Computed values

tetragonal Ba3In2O6 (I4/mmm, no. 139) by HSE => calculated band gap Eg 2.14 eV [experimental value: band gap 2.8 eV (tetragonal, powder)]
Ba3GeCl2 (C2/m) by r²SCANh => calculated band gap Eg 0.61 eV